Crystal; Symmetry; experimental value; Theory; Volume per atom [Å³/atom]
TbMnO3; Pnma; volume = 11.49 Å³/atom (diffraction); r²SCAN+U; 11.4